[rev-vdW-DF2] carbon dioxide (CO2) (Pbcn), under an applied pressure of 0.5 GPa: calculated min. direct gap = 6.418 eV
[DD-r²SCANH] N (C2/c), at 2 GPa: calculated min. direct gap = 13.89 eV; vs experimental value: N2 (Pa-3): optical gap = 8.5 eV (film, 6 K, VUV absorption)
[hybrid DFT (HSE06)] Li2CdSiTe4 (I-42m): calculated min. direct gap = 2.118 eV
[DD-r²SCANH] C14H4S12 (P-1), at 6 GPa: calculated min. direct gap = 1.758 eV
[r²SCANh] C16H8N2 (P-1), at 0.5 GPa: calculated min. direct gap = 2.166 eV
[hybrid DFT (HSE06)] Li7TaO6 (R3), sheared by +2.25% between the [0001] and [11-20] axes: calculated min. direct gap = 6.357 eV, median energy of optical excitations = 11.31 eV, E_strained − E_unstrained = 1.204 meV per atom, stress in shear = 1.876 GPa
[evGW0@r²SCAN] La3AuO6 (P2/m): calculated min. direct gap = 3.833 eV
[DFT (LDA)] Sr2SO (Pmma): calculated min. direct gap = 1.180 eV
[hybrid DFT (HSE06)] SrNb2O6 (Pbcn): calculated min. direct gap = 5.354 eV; vs experimental value: SrNb2O6 (P21/c): band gap = 4.18 eV (powder, UV-vis diffuse reflectance absorption edge)
[HSEsol] CaAs4 (P21/c): calculated min. direct gap = 1.435 eV, directionally averaged hole effective mass (harmonic mean) = 0.657 m0
[HSE06+D3(BJ)] W2MoS2Se2Te2 (P3m1), (0001) in-plane biaxial strain of -1.5%: calculated min. direct gap = 0.717 eV, median energy of optical excitations = 4.190 eV
[hybrid DFT (HSE06)] Pb3CdS2Se2 (R-3m): calculated min. direct gap = 1.110 eV